Simulation summary

1. BeCl2 (P-3m1), sheet, 3 layers: r²SCAN+D3(BJ) E_vac − E_VBM 7.98 eV
2. tantalum(V) nitride (Cmcm, orthorhombic), (001) surface plane, 10.2 Å thick film: WC E_vac − E_VBM 4.60 eV [experiment: Ta3N5 (orthorhombic, Cmcm): ionisation energy = 6.2 eV (nanostructure, UPS)]
3. Ge5SSe2Te2 (Cm), (010) surface, 8.0 Å film: PBEsol E_vac − E_VBM 4.79 eV
4. B2NP (R3m), (11-20) surface, 8.7 Å film: HSE06 E_vac − E_VBM 5.36 eV
5. silicon, (001) surface plane, 10.9 Å film with H-terminated surfaces: HSE06@PBE E_vac − E_VBM 5.36 eV
6. Al3GaTe4, sheet: r²SCAN E_vac − E_VBM 5.07 eV
7. Cd2PI (P3m1, trigonal), (11-20) surface plane, 10.9 Å thick film: PBEsol E_vac − E_VBM 5.01 eV
8. MoWS2Se2 (Cm, monoclinic), freestanding sheet, 5L: LDA E_vac − E_VBM 5.26 eV
9. zinc-blende CdSe (F-43m), (110) surface, 12.9 Å film: HSE06@PBE E_vac − E_VBM 6.22 eV [experiment: CdSe (wurtzite, P63mc): ionisation energy = 6.62 eV ((110) face, photothreshold)]
10. cadmium(II) oxide (F-43m, cubic), (110) surface plane, 14.2 Å thick film: PBE E_vac − E_VBM 5.66 eV
11. ZrO2 (C2/m), (100) surface, 12.6 Å film: revPBE E_vac − E_VBM 6.97 eV
12. LiNbO3-type lithium tantalate, (11-20) surface plane, 7.7 Å thick film: PBEsol E_vac − E_VBM 7.03 eV